formula & symmetry & case & measured & method & cell volume per atom [Å³ per atom] \\
\hline
cubic CuGaSn & F4̄3m & - & - & N12 & 18.8 \\
In2Ga2As3Sb & P3m1 & - & - & SG4 & 26.8 \\
orthorhombic Ca₂Al₂O₅ & Fmmm & - & - & SevenNet-l3i5 (machine-learned potential) & 11.7 \\
HfTiAl2 & P4/mmm & - & - & r²SCAN & 17.4 \\
BaSn3Pd & I4mm & - & - & r²SCAN+D3(BJ)-ATM & 26.9 \\
hexagonal NaMgAs & P6̄m2 & - & NaMgAs (P4/nmm): volume 23.26 Å³/atom (diffraction) & r²SCAN & 25.7 \\
tetragonal Mg₃SnTe₄ & P4/mmm & - & - & HSE12s & 27.7 \\
In2Al3As3P2 & R3m & -0.5% biaxial strain in the (0001) plane & - & GFN1-xTB (tight binding) & 23.1 \\
C15 TiCo2 & Fd-3m & +3% biaxial strain in the (110) plane & unstrained TiCo2 (Fd-3m): volume 12.55 Å³/atom (diffraction) & HSE & 12.1 \\
rhombohedral ordered In₀.₅Ga₀.₅N & R3m & - & - & PET-MAD-S 1.6 (machine-learned potential) & 13.5 \\
tetragonal SrAuCuGe₂ & I4̄m2 & +2.25% biaxial strain in the (001) plane & - & DFT-LDA & 19.5 \\
trigonal SnO₂ & P3₂21 & - & SnO2 (P42/mnm): volume 11.92 Å³/atom (diffraction) & GGA-PBEsol & 16.5 \\